## zinc-blende BP in F-43m, -1% uniaxial strain along [111]
PBE results
calculated smallest direct gap: 3.310 eV
experimental value: BP (F-43m): smallest direct gap = 4.25 eV (film, photo- and electroreflectance)

## orthorhombic Al2B2N3P in #38
PBEsol results
remark: doubtful: the gap is so narrow that the bands may be crossed or inverted
calculated smallest direct gap: 0.317 eV

## monoclinic Ge2Si in #12, +1% (010) biaxial strain, out-of-plane dimension fixed
HSE06@PBE results
calculated smallest direct gap: 0.840 eV

## monoclinic AlIn6As7 in #8, -1.6% axial strain in the [100] direction
r2SCAN+D3(BJ) results
calculated smallest direct gap: 0.404 eV